First-principles data

Calculations on TaNbO2Br4 (#1) with an independent-particle absorption spectrum (r²SCAN+D4, shifted to HSE06's gap) (remark: by direct transitions alone, 0.36 eV above the indirect gap) yield a threshold energy hν for an absorption coefficient of 1 per micron of 2.10 eV. Calculations on SrCaZnO3 (Cmcm) with r²SCAN yield a net magnetization of 0.0 μB per atom. Calculations on NaHg2ScO4 (#10) with r²SCAN yield an E_f of -1.7 eV/atom. Calculations on Re3B (Cmcm) with r²SCAN yield a volumetric mass density of 19.20 g/cm³, a formation energy with respect to competing phases of -25 meV atom⁻¹, a cohesive energy (E_coh) of 7.43 eV/atom and a Fermi-level density of states of 0.54 per eV per atom. Experimentally, Re3B (Cmcm) has a density of 19.4 g/cm³. With phonons alone in r²SCAN, at 300 K, we obtain for CsCaPd2H4 (#123) a mean free path of conduction electrons at 300 K with the r2SCAN meta-GGA of 29.2 nm. Calculations on ZrGaAlSi (#139) with r²SCAN yield a V/N of 17 Å³/atom. Calculations on Ga2GeTe (#115) with r²SCAN yield an electron band mass of 0.25 m₀. With G0W0 from r²SCAN (with r²SCAN's spin-orbit coupling added), we obtain for TlCl (Cmcm) a calculated min. direct gap (G0W0, incl. SOC) of 3.87 eV and a lowest direct bandgap relative to the fundamental bandgap (one-shot GW with spin-orbit interaction) of 0.13 eV. With r²SCAN with independent particles and HSE06's gap, where absorption reaches 1 per μm, we obtain for B8S15 (#8) (remark: by direct transitions alone, 0.09 eV above the indirect gap) a threshold energy hν for an absorption coefficient of 1 per micron of 3.44 eV. With r²SCAN+rVV10, we obtain for K2Na2BeP2 (R-3m) an E_f of -0.5 eV/atom. With r²SCAN, of the electrons alone, we obtain for LiCdInO3 (Imm2) a refractive index of 2.116 and an optical anisotropy Δn of 0.041. Calculations on CsIClF (P21/m) with r²SCAN yield an E_f of -1.6 eV/atom. With r²SCAN, we obtain for Sc4Pt3 (#123) a bandwidth of hyperbolic dispersion of 0.00 eV, a chroma in the L*a*b* color space of 29, a CIELAB L* of 78, an a* of 2, a CIE b* of 29 and a smallest principal value of ħω_p of 4.09 eV. Calculations on CsHgSbSe3 (#36) with r²SCAN+rVV10 yield a volumetric mass density of 6.05 g/cm³, a formation energy with respect to competing phases of 22 meV atom⁻¹ and a cohesive energy (E_coh) of 2.70 eV/atom. With HSE06, we obtain for Ga2SnCl8 (#12) a calculated min. direct gap of 4.57 eV. Calculations on As4Te3S (C2/c) with r²SCAN+rVV10 yield a volumetric mass density of 4.96 g/cm³, a formation energy with respect to competing phases of 70 meV atom⁻¹ and a cohesive energy (E_coh) of 2.83 eV/atom. With HSE06, we obtain for NaTaO3 (#148) a calculated bandgap of 6.4 eV. In the lab, NaTaO3 (phase not stated) shows a band gap of 4.0 eV (powder, NiO-loaded photocatalyst). With r²SCAN, we obtain for CdBrF (#62) a calculated min. direct gap of 2.92 eV. Calculations on CaCu2Te2 (#164) with r²SCAN yield a calculated bandgap of 1.3 eV. With PBEsol, we obtain for rock-salt ThSe a ρ(300 K) of 13 μΩ·cm. With r²SCAN, we obtain for Sc3SnC (#221) a V/N of 19 Å³/atom. With r²SCAN, we obtain for InGeTe3 (#148) an E_f of -0.3 eV/atom. With a learned potential, Reuss's bound at 300 K, on a structure that the potential relaxed and DFT didn't, we obtain for LaRh6CuGa9 (#107) a MLIP-predicted bulk modulus (Reuss average) at 300 K of 139.7 GPa. With PBEsol, we obtain for BaAg4Sb2 (Cmmm) a volumetric mass density of 8.11 g/cm³ and a Fermi-level density of states of 0.36 per eV per atom. Calculations on CaTeO3 (Pnma) with a calculation of effective masses (r²SCAN on HSE06's structure, without spin-orbit coupling) yield a splitting between the spin-up and spin-down valence band maxima of 0.00 eV and a heavier-carrier mean m* of 1.53 m₀. With r²SCAN+rVV10, we obtain for PdGeS (Pmn21) a calculated bandgap of 0.0 eV. With PBEsol, we obtain for BaLaAu2Sb2 (#187) an E_f of -1.0 eV/atom. Calculations on α-SnS (Pnma) with vdW-DF3-opt2 yield a V/N of 24 Å³/atom. Measurements on it find a volume of 24.54 Å³/atom (diffraction). Calculations on HgCdGeTe4 (#82) with DD-r²SCANH with spin-orbit coupling yield a calculated bandgap of 0.9 eV. With HSE06, we obtain for O3-LiCoO2 a calculated min. direct gap of 4.32 eV. Calculations on CeThPoO6 (#44) with PBEsol yield a V/N of 14 Å³/atom. With r²SCAN, from the optical spectrum, we obtain for HfPdSb (Pnma) a free-carrier plasma frequency ωp of 2.64 eV.